Sb₂Te₃ (No. 62) (ε = +2.4% along [001], all other strain components zero) was studied in PBE+D3(BJ), where its calculated minimum direct energy gap equals 0.481 eV. Within revPBE, Cu₃HfRbSe₄ (No. 215) is found to have a calculated minimum direct energy gap of 1.474 eV. Al₃Pd₁₂Zn (No. 123) was studied in DFT (PBE), where its volume equals 14.9 Å^3/atom. Within revPBE, NiAl2 (P-3m1) is found to have a volume of 14.1 Å^3/atom. Within DFT (PBEsol), ordered In₀.₅Ga₀.₅N (No. 8) (-3% uniaxial strain parallel to [001]) is found to have a d_max from N to its first coordination shell of 2.183 Å and a mean strain normal to the load axis of 0.787 %. ordered W₀.₃₇₅Mo₀.₆₂₅ (No. 10) was studied in PET-MAD-S 1.6 (machine-learned potential), where its polycrystalline shear modulus in the Voigt-Reuss-Hill approximation equals 102.0 GPa, its E_Hill equals 262.2 GPa, its polycrystalline Poisson's ratio ν (Hill average) equals 0.286, its polycrystalline longitudinal sound velocity equals 5.024 km s⁻¹, its transverse acoustic velocity vT in polycrystalline form equals 2.751 km s⁻¹ and its Debye temperature from elastic constants equals 363.3 K. B₄N₃P (No. 8) was studied in GFN1-xTB (tight binding), where its electron effective mass m* equals 1.96 m_e. SiCl3 (C2/m) (+2.25% shear strain between [010] and [100]) was studied in r²SCAN+D3(BJ), where its ΔE vs. the undeformed cell equals 0.296 meV per atom and its shear stress σs equals 0.142 GPa. Within DFT (PBE), Fe₂NiPt (No. 65) is found to have a magnetization M of 1.61 Bohr magnetons per atom. Ni₃O₆Te (No. 146) was studied in DFT (PBEsol) (remark: doubtful: the gap is so narrow that the bands may be inverted), where its harmonic average of the effective mass of holes over crystal directions equals 2.550 m_e. ordered NaTa₀.₅Nb₀.₅O₃ (No. 123) (-1.5% uniaxial strain parallel to [100]) was studied in PET-OMat-S (machine-learned potential), where its ΔE vs. the undeformed cell equals 3.753 meV per atom and its tension-positive uniaxial stress equals -6.384 GPa. Within DFT (PBE), Ga5P4Sb (Imm2) is found to have a calculated energy band gap of 0.46 eV. Within HSE06 hybrid DFT, a sheet of GeTe is found to have a calculated energy band gap of 0.84 eV. Within DFT (PBEsol), MnFePd3Ni3 (Pmm2) (+2.4% uniaxial strain along [001]) is found to have a DOS near EF (about ±0.2 eV) of 0.721 states/eV per atom, a spin polarisation of the electronic states near the Fermi level of -38.66 %, a maximum spin magnetic moment on a single atom of 3.602 μ_B, a ΔE vs. the undeformed cell of 3.234 meV per atom and a tension-positive uniaxial stress of 3.619 GPa. Within GFN1-xTB (tight binding), ordered Si₀.₅Ge₀.₅ (No. 187) ((101̄0) biaxial strain, ε = -0.5%) (remark: without LO-TO splitting) is found to have a highest Γ-point phonon frequency of 387 cm⁻¹. In the lab, Si0.5Ge0.5 (diamond-type random alloy, Fd-3m) shows a highest zone-centre phonon of 490 cm⁻¹ (film, 300 K, Raman scattering). Within MACE-MPA-0 (machine-learned potential), SnSi5C6 (P3m1) (-2% uniaxial strain along [1-100]) is found to have a volume of 11.3 Å^3/atom.